Calculations on ZnSiO3 in R3m with SCAN yield a calculated largest Eg near the Fermi energy of 2.781 eV and a calculated energy gap between occupied and unoccupied states of 2.781 eV.
With DSH, we obtain for a neutral sulfur vacancy (site 7 of 7) in Mg4Zn4S7Se in Pm (32-atom cell) a calculated largest Eg near the Fermi energy of 2.637 eV and a calculated energy gap between occupied and unoccupied states of 2.637 eV.
Experiment gives CdZn3O4 (alloy, P63mc) a band gap of 2.46 eV (film, near-band-edge luminescence). Calculations on CdZn3O4 in P-43m with DFT (PBEsol) yield a calculated largest Eg near the Fermi energy of 0.228 eV and a calculated energy gap between occupied and unoccupied states of 0.228 eV.
With HSE06 hybrid DFT, we obtain for Mg2VO3 in Immm a calculated largest Eg near the Fermi energy of 3.274 eV, a calculated energy gap between occupied and unoccupied states of 3.274 eV and a largest on-site spin moment of 2.338 μB.
When undoped BaMgBiF (LaOAgS-type (1111) tetragonal, P4/nmm) is measured, the band gap is 0.9 eV (powder, diffuse reflectance). With CAM-B3LYP, we obtain for substitutional chlorine on the fluorine site in BaMgBiF in P4/nmm (1 in 8) a calculated largest Eg near the Fermi energy of 4.393 eV and a calculated energy gap between occupied and unoccupied states of 4.393 eV.
Calculations on a neutral tellurium vacancy (next to 1 Cd, 1 Hg and 2 Mg) in Mg2Cd2HgTe5 in C2 (30-atom cell) with DD-r²SCANH yield a calculated largest Eg near the Fermi energy of 2.551 eV and a calculated energy gap between occupied and unoccupied states of 2.551 eV.
With HSE06 hybrid DFT, we obtain for ZnSi34C35 in R3 a calculated largest Eg near the Fermi energy of 1.953 eV, a calculated energy gap between occupied and unoccupied states of 0.419 eV and a largest on-site spin moment of 0.300 μB.
Calculations on K2SiP2 in Ibam with v2-sregTM yield a calculated largest Eg near the Fermi energy of 1.322 eV and a calculated energy gap between occupied and unoccupied states of 1.322 eV.